* HfZrN2Cl2 in R3m, sheet, 1 layer: PBE+D3(BJ) calculated VBM–CBM gap 2.10 eV
* rock-salt LiCl in Fm-3m, (110) surface plane, film thickness 8.9 Å: HSE06@PBE ionisation energy 7.62 eV
* Si3As3N in P63/m, (0001) surface plane, film thickness 5.7 Å: r2SCAN meta-GGA conduction band minimum below the vacuum level 4.35 eV
* ThPd in Pnma, (001) surface, 5.8 Å film: PET-OMat-S (machine-learned potential) specific surface energy 1.22 J m⁻²
* ScAlIn2O6 in R3: DFT (PBEsol) density ρ 5.876 g cm⁻³, ⟨dNN⟩ 1.985 Å, lattice constant a 5.275 Å, unit cell dimension c 13.99 Å, average distance between Al and its 6 nearest neighbours 1.944 Å, average distance between In and its 6 nearest neighbours 2.200 Å
* In3GaSeS3 in Pm: PET-OMat-S+D3(BJ) (machine-learned potential) heat of formation -0.58 eV atom⁻¹
* NaTl in Pm-3m, (110) surface plane, film thickness 8.1 Å: DFT (PBE) specific surface energy 0.34 J m⁻²
* rhombohedral Bi2Se3 in R-3m, sheet, 2 layers: PBE+D3 ionisation energy 5.56 eV
* wurtzite AlAs in P63mc, (10-10) surface, 10.3 Å film: RPBE (remark: doubtful: it includes the strain energy of another functional's geometry) specific surface energy 0.52 J m⁻²
* La2LiAg3 in R-3m: PET-OMAD-S (machine-learned potential) θD from elastic constants 246.5 K
* SrCaTi2O6 in I-42m, (100) surface plane, film thickness 5.4 Å: DFT (PBEsol) ⟨dNN⟩ 1.944 Å, z_max − z_min of the slab's atomic positions 4.530 Å, min. internuclear distance 1.766 Å
* sphalerite (ZnS): DFT (PBE) lattice constant a 5.445 Å, density ρ 4.009 g cm⁻³, ⟨dNN⟩ 2.358 Å, min. internuclear distance 2.358 Å [experiment: a = 5.409 Å (sphalerite (zinc blende)), density = 4.1 g/cm³ (β (cubic), theoretical density)]